Computed values

We ran r²SCAN+DMFT at 600 K with a fixed double counting on Fe8 Mn1 Sb8 Ta6 Ti1 (F-43m, #216) (double counting: fixed, bands: r2scan, kelvin: 600) (remark: with mostly assumed scattering) and found that its DMFT power factor in the paramagnetic state at 600 K is 23.6 μW/(cm K²) and its κel (DMFT, PM phase, T = 600 K) is 2.0 W/m-K.
We ran linear response in r²SCAN on Li2 S6 Ta3 (P63/mcm, #193) and found that its electron-phonon mass enhancement parameter λ is 0.43.
When Bi1 La1 O4 (C2/c, #15) is calculated with r²SCAN, the aa component of the lattice thermal conductivity tensor at room temperature (BTE with r2SCAN force constants) is 5.39 W/m-K, the lattice thermal cond. κ_latt ∥ b (T = 300 K, r2SCAN, Boltzmann eq.) is 3.71 W/m-K, the c-axis κ_lat at room temperature from first-principles Boltzmann transport (r²SCAN) is 4.76 W/m-K, the thermal-conductivity-weighted median phonon mean free path at room temperature from r2SCAN BTE calculations is 28.5 nm, the κL (avg., isotopically pure, 300 K, r2SCAN-BTE) is 4.36 W/m-K and the four-phonon contribution to the total scattering rate of heat-carrying phonons at room temperature (BTE, r2SCAN) is 5.0 %.
When gadolinium tungstate (Pbcn, #60) is calculated with HSE06, on the structure from r²SCAN, the ion-clamped dielectric constant is 2.59.
When As2 P4 Si4 W1 (P21/m, #11) is calculated with Boltzmann equation in r²SCAN+rVV10, the coherence fraction κC/(κP + κC) at room temperature from r2SCAN BTE calculations is 0.49 % and the average frequency-normalised phonon broadening at room temperature from r2SCAN including dispersion interactions is 0.5 %.
We ran r²SCAN+rVV10 on Ba1 O7 P2 Pd1 (C2/c, #15) and found that its magnetic moment is 0.00 μ_B/atom.
We ran DD-r²SCANH with spin-orbit coupling on Mg2HgZnTe4 (I-4) and found that its calculated energy band gap is 2.22 eV.
When In1 Mg4 (I4/m, #87) is calculated with anisotropic Eliashberg theory in r²SCAN, the anisotropic Eliashberg Tc (r2SCAN) is 0.1 K.
When PtS2 (R-3m) is calculated with r²SCAN+rVV10, the cell volume per atom is 19.9 A^3/atom. When PtS2 (P-3m1) is measured, the volume is 18.26 Å³/atom (diffraction).
When Ca4ZrIr (P4/nmm) is calculated with GGA-PBEsol, the rigidity modulus is 12 GPa and the Young's modulus is 32 GPa.
We ran r²SCAN with the gap of HSE06, with independent particles on ordered Mg0.2Zn0.8Se (P3m1, #156) and found that its film extinction coefficient at 633 nm is 0.00 and its film refractive index at 633 nm is 2.50.
We ran r²SCAN+rVV10 on tungstic oxide (Pnma, #62) and found that its magnetic moment is 0.00 μ_B/atom.
When Hg1 In1 O4 Tl2 (P4/mmm, #123) (pH: 7) is calculated with a Pourbaix diagram (r²SCAN, with tabulated energies of ions and oxides), the Pourbaix decomposition energy at pH 7 and 1.23 V is 0.62 eV/atom, the dissolved plus gaseous atom fraction on an O- and H-free basis (pH = 7, E = 1.23 V) is 25 % and the Pilling–Bedworth ratio for the O-containing solids formed at pH 7 and 1.23 V is 1.1.
When O4 V1 W1 (P-1, #2) is calculated with HSEsol, the calculated lowest direct bandgap is 1.73 eV, the volumetric mass density is 8.00 g cm⁻³ and the decomposition energy (negative if stable) is 45 meV atom⁻¹.
We ran r²SCAN+U on potassium ferrate(V) (P212121, #19) and found that its volumetric mass density is 2.92 g cm⁻³ and its decomposition energy (negative if stable) is 2 meV atom⁻¹.
We ran r²SCAN+U on FeB2P3O12 (C2) and found that its volumetric mass density is 3.13 g cm⁻³ and its decomposition energy (negative if stable) is 41 meV atom⁻¹.
We ran r²SCAN+rVV10 on Cd1 Cl6 In2 (R3, #146) and found that its cell volume per atom is 27.5 A^3/atom.
When O2 Sc2 Te1 (C2/c, #15) is calculated with r²SCAN, the decomposition energy (negative if stable) is 15 meV atom⁻¹.
When Mo2CH (P-3m1) is calculated with r²SCAN, the rigidity modulus is 111 GPa and the Young's modulus is 292 GPa.
When the (3-1-21) face of Bi6 Ir1 O12 (R-3, #148) is calculated with r²SCAN (remark: perhaps lowered by a distortion), the surface energy γ is 0.44 J m-2.
We ran r²SCAN+U on γ-lithium iron dioxide and found that its rigidity modulus is 90 GPa and its Young's modulus is 223 GPa.
We ran GGA-PBEsol on iron diboride (Pmmn, #59) and found that its magnetic moment is 0.00 μ_B/atom.
We ran Boltzmann equation in PET-MAD, on a structure that the potential relaxed and DFT didn't on PtSiS (P213) (temperature: 300) and found that its coherence (tunnelling) conductivity normalised to total κL at room temperature (BTE, MLIP force constants) is 0.20 %, its MLIP-BTE ratio of four-phonon to total scattering for heat-conducting modes at room temperature is 4.9 %, its Λ50 at room temperature (phonon BTE, MLIP) is 228.1 nm, its BTE-calculated a-axis lattice thermal conductivity κL at room temperature using a machine learning potential (MLP) is 41.11 W/m-K, its κL along b at room temperature (BTE, MLIP) is 41.11 W/m-K and its phonon thermal conductivity along the c axis at room temperature from the BTE with an ML potential is 41.11 W/m-K.
We ran r²SCAN+rVV10 on Be4 S5 V1 (P3m1, #156) (temperature: 300, grain: 20) (remark: without scattering by spins) and found that its r2SCAN Boltzmann-transport lattice thermal conductivity κl along the best-conducting direction at room temperature is 24.92 W/m-K, its κL (avg., isotopically pure, 300 K, r2SCAN-BTE) is 19.17 W/m-K, its aa component of the lattice thermal conductivity tensor at room temperature (BTE with r2SCAN force constants) is 24.92 W/m-K, its lattice thermal cond. κ_latt ∥ b (T = 300 K, r2SCAN, Boltzmann eq.) is 24.92 W/m-K and its c-axis κ_lat at room temperature from first-principles Boltzmann transport (r²SCAN) is 6.22 W/m-K.